Simulation summary

Calculations on Cu2CdSnS2Se2 [C2] with M06-2X yield a calculated smallest direct gap of 3.682 eV.
With PBEsol, we obtain for CdRbClBr2 [P21/m, monoclinic] a lowest optical phonon at the zone centre (negative if imaginary) of 36.91 cm⁻¹, a mean electronic relative permittivity of 3.352 and a long-wavelength refractive index (mean over directions) of 1.831.
Calculations on Mo2W2S7Se [P3m1, trigonal] (+1.5% biaxial strain in (0001), no Poisson relaxation) with HSE06+D3(BJ) yield a lowest optical phonon at the zone centre (negative if imaginary) of 22.44 cm⁻¹.
Calculations on Nb2Ge3 [I4/mmm, tetragonal] with r2SCAN yield a phonon-limited resistivity at 300 K of 47 μΩ cm.
With HSE06, we obtain for TaNb3CN3 [P4mm] a formation energy of -1.0 eV/atom.
With LDA, we obtain for Cu2Sb-type AlMnGe a volume of 14 Å³/atom. Experiment gives it a volume of 15.15 Å³/atom (diffraction).
Calculations on Ca3SiO [Imma, orthorhombic] (+2% (001) biaxial strain) with HSE06 yield a calculated smallest direct gap of 0.575 eV, an energy relative to the unstrained cell of 7.347 meV/atom and a mean in-plane stress, positive in tension of 2.731 GPa. In the lab, unstrained Ca3SiO (Imma) shows a band gap of 0.87 eV (powder, diffuse reflectance).
Calculations on Mg4Mn4Si3Ge [I4mm] (+1.5% uniaxial strain along [110], other dimensions held) with r2SCAN (remark: not the ground state; doubtful: the cells may be in different spin or electronic states, so their differences needn't come from the stated change) yield a mean distance to the nearest neighbour of 2.549 Å, a shortest distance from Mg to its first shell of neighbours of 2.716 Å and a longest distance from Mg to its first shell of neighbours of 2.947 Å.